Computed values

compound & space group & case & theory & calculated minimum vertical band gap [eV] & expt. \\
\hline
cubic AlAs & - & -1.5% uniaxial strain along [110] & DFT-PBEsol & 1.823 & unstrained AlAs (F-43m): smallest direct gap 3.13 eV (Γ point) \\
GeSiC$_{2}$ & R3m & - & optB88-vdW & 2.143 & - \\
cubic diamond (C) & - & at 6 GPa & GW (G₀W₀@PBE) & 7.481 & C (Fd-3m): smallest direct gap 7.06 eV (extrapolated to 0 K, by spectroscopic ellipsometry, on type IIa diamond, or 7.14 eV by another analysis of the spectra) \\
LiBeSb & P4/nmm & - & HSE06@PBE & 1.313 & - \\